First-principles data

AcCd2BiO6 in R3 (-2.4% biaxial strain in the (0001) plane) was studied in r2SCAN, where its theoretical minimum vertical band gap equals 1.346 eV.
Experiment gives SiO2 (P3221) at ambient pressure a volume of 12.54 Å³/atom (diffraction). Within HSE06, SiO2 in Ama2 (at 8 GPa) is found to have an atomic volume of 13 Å³/atom.
Ba4O2SeTe in Amm2, #38 (keeping the Sr4O2TeSe lattice) was studied in HSE06, where its theoretical minimum vertical band gap equals 2.430 eV and its median optical excitation energy equals 7.013 eV.
Within HSE06, AgCu3S8Si2Zn2 in C2, #5 is found to have an enthalpy of formation of -0.6 eV per atom.
Ag2SeSiTe2 in Cmc21, #36 was studied in optB88-vdW (remark: doubtful: the gap is so narrow that the bands may be inverted), where its harmonic average of the effective mass of holes over crystal directions equals 0.577 m0.
S10V4Zr in P-3m1, #164 was studied in TASK, where its magnetic moment equals 0.3 Bohr magnetons per atom.
Within LDA, SSe3Sr4 in P4/mmm, #123 is found to have a theoretical minimum vertical band gap of 2.105 eV.
Au4CuGa in Cmmm, #65 was studied in MACE-MPA-0 (machine-learned potential), where its wavenumber of the lowest-lying optical phonon at the Brillouin zone centre (negative if imaginary) equals 55.33 cm^-1.
Within PBEsol+DMFT, Cu2Fe in P21/m, #11 (remark: not the ground state) is found to have a max. long-lived d moment (PM state) of 2.220 Bohr magnetons and a largest instantaneous d-shell moment m_inst of 2.539 Bohr magnetons.
Within HSE06, C4Si3 in C2/m, #12 ([100]–[010] shear strain: +3%) is found to have a theoretical band gap of 1.4 eV.
Within HSE06@PBE, C6Si5Sn in R3, #146 (-3% uniaxial strain parallel to [0001]) is found to have a theoretical minimum vertical band gap of 3.857 eV.
Within r²SCAN+SOC, Zr4BN3 in Pm-3m (at 2 GPa) is found to have an atomic volume of 13 Å³/atom.
Within HSE06, Cl8Hg2K2Pd in C2/m, #12 (+1.5% biaxial strain parallel to (100)) is found to have an atomic volume of 30 Å³/atom.
Ag3AuHg2O8 in P-1 was studied in MACE-MPA-0 (machine-learned potential) (remark: without LO-TO splitting), where its highest phonon wavenumber at q = 0 (without LO–TO splitting) equals 538 cm^-1.
BaSr2ZnSb2O in I4mm was studied in SCAN, where its DOS within ~0.2 eV of E_F equals 0.339 states/eV per atom.
Mg4NiRhPd2Sb4 in I222 was studied in PBEsol, where its enthalpy of formation equals -0.5 eV per atom.
Within SevenNet-l3i5 (machine-learned potential), Mg4SSe2Te in C2, #5 is found to have an enthalpy of formation of -1.2 eV per atom.
Within EV93, Cl2O in I41/amd, #141 (at 2 GPa) (remark: doubtful) is found to have a harmonic average of the effective mass of holes over crystal directions of 2.490 m0.
Fe3SbW2 in P63/mmc, #194 was studied in LDA (remark: doubtful: it includes the strain energy of another functional's geometry), where its enthalpy of formation equals 0.1 eV per atom.
AuN2Nb in R-3m, #166 was studied in PBEsol, where its K_0 equals 215 GPa.
In the lab, V3O5 (C2/c) at ambient pressure shows a volume of 10.17 Å³/atom (diffraction). high-temperature trivanadium pentoxide in C2/c, #15 (at 7.5 GPa) was studied in r2SCAN, where its atomic volume equals 10 Å³/atom.
Within HSE06@PBE, Ge3O8Sn5 in P4mm, #99 (+1.5% biaxial strain parallel to (001)) is found to have a theoretical minimum vertical band gap of 1.240 eV.
Within rev-vdW-DF2+SOC, HI2Lu in P63/mmc, #194 (keeping the LaHI2 lattice) is found to have a conduction-band effective mass of 0.77 m0.
Within PET-MAD-S 1.6 (machine-learned potential), Ga2Ru3V3 in R3m, #160 is found to have a K_0 of 209 GPa.